Calculated properties

crystal, space group, case, functional, cell volume per atom [Å^3/atom], measured
orthorhombic MnSnO4, Cmmm, -, r2SCAN+U, 11, -
Sc5Hf5C2N8, R-3m, -, DFT-r2SCAN, 12, -
orthorhombic SrYScO4, Pnma, -, DFT-r2SCAN, 14, -
orthorhombic Sr3LaAl8, Pmma, -, DFT-r2SCAN, 25, -
cubic ZrAl2, Fd-3m, -, DFT-r2SCAN, 18, -
monoclinic SrBi2O4, C2/m, -, r2SCAN+rVV10, 18, -
triclinic Cu3Si4O10(OH)2, P-1, -, r2SCAN+U+rVV10, 11, -
rocksalt SrO, Fm-3m, -, r2SCAN+rVV10, 17, "volume = 17.19 Å³/atom (298 K, diffraction)"
orthorhombic TiAl2Ge, Pmma, -, DFT-r2SCAN, 16, -
wurtzite CdSe, P63mc, -, r2SCAN+rVV10, 28, volume = 28.05 Å³/atom (diffraction)
rhombohedral CuAsF6, R-3, -, DFT-r2SCAN, 13, -
orthorhombic ScGe5, Cmcm, spin polarisation off, DFT-r2SCAN, 19, -
triclinic ordered Cs0.5Rb0.5TeOF5, P1, -, DFT-r2SCAN, 17, -
orthorhombic V2W, Cmme, -, DFT-r2SCAN, 14, -
rhombohedral Zr2CO, R-3m, -, DFT-r2SCAN, 13, -
In3Ga5O12, Ia-3d, -, DFT-r2SCAN, 11, -
hexagonal Ti5Si3N, P63/mcm, -, DFT-r2SCAN, 14, -
orthorhombic MoIrB, Pnma, -, DFT-r2SCAN, 12, -
CrNbO4, P-421m, -, DFT-r2SCAN, 11, -
SiTeS, P21/c, -, r2SCAN+D4, 30, -
tetragonal BaLa2ZnTe5, I4/mcm, -, r2SCAN+rVV10, 33, -
tetragonal KLiPt3Zn2Ga3, P4/nmm, -, r2SCAN+rVV10, 18, -
tetragonal Ti2Ta3Ni13Te2, P-4m2, -, DFT-r2SCAN, 14, -
tetragonal Hf31RuO64, P-42m, -, DFT-r2SCAN, 11, -